Computed values

Formula, Symmetry, Case, measured, Theory, Remark, Highest phonon wavenumber at q = 0 (without LO–TO splitting) [1/cm]
orthorhombic ScAlPAs, Pmn2_1, in the InAlPAs lattice, -, PET-OMat-S (machine-learned potential), without LO-TO splitting, 375
tetragonal CaHfO2S, P4/mmm, under 3 GPa, -, DFT (PBE), without LO-TO splitting, 559
monoclinic Ga2Al3N2As3, Cm, -, -, MACE-MPA-0+D3(BJ) (machine-learned potential), doubtful: it relaxed to a cell whose proportions differ from the given one's by over 8%; without LO-TO splitting, 552
beta-Si3N4, P63/m, started as P63/m, highest zone-centre phonon = 1047 cm⁻¹ (Raman), DFT (PBEsol), without LO-TO splitting, 1040
W2MoSi6, C222, at 2.5 GPa, -, PET-OMat-S+D3(BJ) (machine-learned potential), without LO-TO splitting, 445
trigonal Ga2PSb, P3m1, in the Ga2AsSb lattice, -, PET-OMat-S (machine-learned potential), without LO-TO splitting, 298
AgCuAl2, P2/m, +2.4% biaxial strain in the (001) plane, -, PET-OMAD-S (machine-learned potential), without LO-TO splitting, 361
tetragonal NbIrCo2, P4/mmm, -, -, MACE-MPA-0 (machine-learned potential), without LO-TO splitting, 216
tetragonal PtAu, P4/mmm, -1% equibiaxial strain in (110), -, EAM (force field), without LO-TO splitting, 147
cubic V2MoRu, Fm-3m, under 1.5 GPa, -, WC, without LO-TO splitting, 258
rhombohedral NbSn3S8, R-3m, -, -, DFT (PBE), without LO-TO splitting, 328
orthorhombic B4N3P, Pmm2, -, -, DFT-LDA, without LO-TO splitting, 1561
1T-NiTe2, P-3m1, -1.5% biaxial strain in the (10-10) plane, -, PBE+D3(BJ), without LO-TO splitting, 227
Ga2AlNP2, Imm2, -, -, SevenNet-0 (machine-learned potential), without LO-TO splitting, 433
Pt3Ir5Si4, P3m1, -, -, MACE-MPA-0 (machine-learned potential), without LO-TO splitting, 358
WMoSe3Te, P3m1, "-2.25% uniaxial strain along [1-100], other dimensions held", -, PET-OMat-S+D3(BJ) (machine-learned potential), without LO-TO splitting, 345